V₃Cu (Cmmm, No. 65) by rSCAN → electronic density of states near the Fermi level (within about 0.2 eV) 0.894 states/eV per atom, ⟨v_F⟩ 3.373 10⁵ m/s
Hf₂GaAs₃ (P4̄m2, No. 115) by DFT-HSE06 → electronic density of states near the Fermi level (within about 0.2 eV) 0.269 states/eV per atom
NaMoCl₆ (R3̄, No. 148), +3% uniaxial strain along [0001], other dimensions held by DFT (LDA) → electronic density of states near the Fermi level (within about 0.2 eV) 0.744 states/eV per atom, spin polarisation in the vicinity of the Fermi level 93.19 %, largest single-site spin moment (m_max) 0.807 Bohr magnetons, strain-induced change in total energy 2.822 meV/atom, σ_uniaxial (tensile > 0) 1.184 GPa
zinc-blende cupric oxide, +1.2% uniaxial strain along [110] by MS2 → electronic density of states near the Fermi level (within about 0.2 eV) 1.149 states/eV per atom, ⟨v_F⟩ 2.864 10⁵ m/s
ZnCu (P6̄m2, No. 187) by AM05 → electronic density of states near the Fermi level (within about 0.2 eV) 0.300 states/eV per atom, ⟨v_F⟩ 10.32 10⁵ m/s
Sc₂Ti₃Ir (R3̄m, No. 166) by r2SCAN+SOC → electronic density of states near the Fermi level (within about 0.2 eV) 1.069 states/eV per atom, largest single-site spin moment (m_max) 0.657 Bohr magnetons, magnitude of the largest atomic orbital magnetic moment 0.031 Bohr magnetons
MgAs₂ (P2₁/m, No. 11) by DFT-HSE06 → electronic density of states near the Fermi level (within about 0.2 eV) 0.055 states/eV per atom
Hf₂S₂SeTe (P3m1, No. 156) by vdW-DF3-opt1 → electronic density of states near the Fermi level (within about 0.2 eV) 0.241 states/eV per atom
Ba₂TaSnO₆ (P4/mmm, No. 123), at 8 GPa by DFT-r2SCAN → electronic density of states near the Fermi level (within about 0.2 eV) 0.263 states/eV per atom
CuGaW₂O₆ (R3, No. 146), +1.6% biaxial strain in the (0001) plane by DFT-r2SCAN → electronic density of states near the Fermi level (within about 0.2 eV) 0.552 states/eV per atom, strain-induced change in total energy 5.022 meV/atom, direction-averaged in-plane stress σ_ip (positive for tension) 4.606 GPa
PdNi₂Al (P4/mmm, No. 123), -1.5% uniaxial strain along [001], other dimensions held by DFT-HSE06 → electronic density of states near the Fermi level (within about 0.2 eV) 0.233 states/eV per atom, spin polarisation in the vicinity of the Fermi level 3.32 %, largest single-site spin moment (m_max) 0.760 Bohr magnetons, strain-induced change in total energy 2.044 meV/atom, σ_uniaxial (tensile > 0) -3.467 GPa
Hf4N (Cmmm) by DFT-PBEsol → electronic density of states near the Fermi level (within about 0.2 eV) 0.496 states/eV per atom, direction-averaged ω_p 2.746 eV, orientation-averaged ρλ product 22.45 10⁻¹⁶ Ω m²
TiAuIn2 (P4/mmm), -3.6% uniaxial strain along [001], other dimensions held by DFT-PBEsol → electronic density of states near the Fermi level (within about 0.2 eV) 0.509 states/eV per atom, ⟨v_F⟩ 4.413 10⁵ m/s, strain-induced change in total energy 13.16 meV/atom, σ_uniaxial (tensile > 0) -6.491 GPa
Ni₂AuCd (P4/mmm, No. 123), +1% uniaxial strain along [100], other dimensions held by DFT-r2SCAN → electronic density of states near the Fermi level (within about 0.2 eV) 0.987 states/eV per atom, ⟨v_F⟩ 2.890 10⁵ m/s, strain-induced change in total energy 0.914 meV/atom, σ_uniaxial (tensile > 0) 2.099 GPa
HfTi₃Zn₂ (P4mm, No. 99) by DFT-PBEsol → electronic density of states near the Fermi level (within about 0.2 eV) 0.980 states/eV per atom, Hill-averaged shear modulus G_H 55.49 GPa, Young's modulus (Voigt–Reuss–Hill average) 144.4 GPa, elastic tensor component C11 183.5 GPa, elastic tensor component C12 69.34 GPa, elastic tensor component C13 110.5 GPa
Mn₂CoGe (F4̄3m, No. 216), -1.5% uniaxial strain along [001] by DFT-PBEsol → electronic density of states near the Fermi level (within about 0.2 eV) 0.817 states/eV per atom, ⟨v_F⟩ 1.254 10⁵ m/s, spin polarisation in the vicinity of the Fermi level 97.23 %, largest single-site spin moment (m_max) 2.623 Bohr magnetons, strain-induced change in total energy 0.900 meV/atom, σ_uniaxial (tensile > 0) -1.930 GPa
WIr₅ (Cmmm, No. 65) by DFT-r2SCAN → electronic density of states near the Fermi level (within about 0.2 eV) 0.609 states/eV per atom
V₂B₃ (Cmcm, No. 63), -2% biaxial strain in the (001) plane by DFT-r2SCAN → electronic density of states near the Fermi level (within about 0.2 eV) 0.363 states/eV per atom, strain-induced change in total energy 15.02 meV/atom, direction-averaged in-plane stress σ_ip (positive for tension) -15.25 GPa
Ti₂NiSi (P4/mmm, No. 123) by HISS → electronic density of states near the Fermi level (within about 0.2 eV) 0.692 states/eV per atom, ⟨v_F⟩ 3.605 10⁵ m/s
La₂AlTe (P4/mmm, No. 123), on the lattice of La2GaTe by r2SCAN+rVV10 → electronic density of states near the Fermi level (within about 0.2 eV) 0.761 states/eV per atom, ⟨v_F⟩ 3.417 10⁵ m/s
Zr₂Ru₃IrSi₃ (Amm2, No. 38) by DFT-PBEsol → electronic density of states near the Fermi level (within about 0.2 eV) 0.500 states/eV per atom
CoNi₂Al (R3̄m, No. 166), on the lattice of CoNi2Cu by rev-vdW-DF2 → electronic density of states near the Fermi level (within about 0.2 eV) 0.950 states/eV per atom, ⟨v_F⟩ 2.942 10⁵ m/s, spin polarisation in the vicinity of the Fermi level -45.31 %, largest single-site spin moment (m_max) 1.554 Bohr magnetons
Y₃ScAu₄ (P4/mmm, No. 123) by DFT (LDA) → electronic density of states near the Fermi level (within about 0.2 eV) 0.671 states/eV per atom
In₃BN₂P₂ (P4̄m2, No. 115), +0.75% biaxial strain in the (001) plane by DFT (LDA) → electronic density of states near the Fermi level (within about 0.2 eV) 0.112 states/eV per atom
D019 Fe₃Ga by DFT (LDA) → electronic density of states near the Fermi level (within about 0.2 eV) 1.104 states/eV per atom, spin polarisation in the vicinity of the Fermi level 13.14 %, largest single-site spin moment (m_max) 1.744 Bohr magnetons [measured: Fe3Ga (Fm-3m): ordered moment = 2.5 μB (for Fe)]
Sc3Rh2 (P-3m1), on the lattice of Sc3Pt2 by DFT-r2SCAN → electronic density of states near the Fermi level (within about 0.2 eV) 0.745 states/eV per atom, direction-averaged ω_p 3.700 eV, Drude ħω_p (ab-plane component) 3.317 eV, Drude plasma frequency for light polarized along c 4.366 eV, orientation-averaged ρλ product 14.95 10⁻¹⁶ Ω m², basal-plane ρλ 19.06 10⁻¹⁶ Ω m²
CdAl₃N (Pm3̄m, No. 221) by DFT-r2SCAN (remark: doubtful) → electronic density of states near the Fermi level (within about 0.2 eV) 0.373 states/eV per atom
Ta4SiC2Sb (P-6m2) by DFT-PBEsol → electronic density of states near the Fermi level (within about 0.2 eV) 0.492 states/eV per atom, Hill-averaged shear modulus G_H 91.64 GPa, Young's modulus (Voigt–Reuss–Hill average) 241.0 GPa, elastic tensor component C11 296.9 GPa, elastic tensor component C12 150.2 GPa, elastic tensor component C13 188.4 GPa
HfMnCuRh (F4̄3m, No. 216) by DFT-PBEsol → electronic density of states near the Fermi level (within about 0.2 eV) 0.775 states/eV per atom, ⟨v_F⟩ 3.973 10⁵ m/s, spin polarisation in the vicinity of the Fermi level -10.13 %, elastic tensor component C11 155.7 GPa, elastic tensor component C12 162.5 GPa, elastic tensor component C44 65.63 GPa
FeIr₇ (Fm3̄m, No. 225) by DFT (LDA) (remark: not the ground state; doubtful) → electronic density of states near the Fermi level (within about 0.2 eV) 1.254 states/eV per atom
TaWTiRu (F4̄3m, No. 216), on the lattice of TaWMoRu by DFT-PBEsol → electronic density of states near the Fermi level (within about 0.2 eV) 0.559 states/eV per atom, ⟨v_F⟩ 4.628 10⁵ m/s
IrSnSe4 (C2/m) by optB86b-vdW → electronic density of states near the Fermi level (within about 0.2 eV) 0.650 states/eV per atom